Formula  Space group  Method  Bulk modulus [GPa]  lab value
SnGe7  P-43m, No. 215  GFN1-xTB (tight binding)  69  -
ZnSnO3  C2/m, No. 12  PBE  118  -
LaRu3B2  P6/mmm, No. 191  PET-MAD-S 1.6 (machine-learned potential)  185  -
ZrFePdSi2  I-4m2, No. 119  PET-OMat-S (machine-learned potential)  166  -
In5GaAs6  Cm  PBE  50  -
Sc4AlRu3  Im-3m, No. 229  PBE  127  -
SnSiS2Se2  C2, No. 5  PET-OMat-S (machine-learned potential)  19  -
HfTa2C3  P-3m1, No. 164  PET-MAD-S 1.6 (machine-learned potential)  246  -
fcc Au  -  r2SCAN  155  bulk modulus = 173.2 GPa (300 K)
PtAs2  Pa-3, No. 205  PET-OMat-S (machine-learned potential)  139  bulk modulus = 220 GPa (high-pressure equation of state)
CoNiCu  P3m1, No. 156  PET-OMat-S (machine-learned potential)  177  -
Ge4TeS3  Pm-3m, No. 221  PBEsol  67  -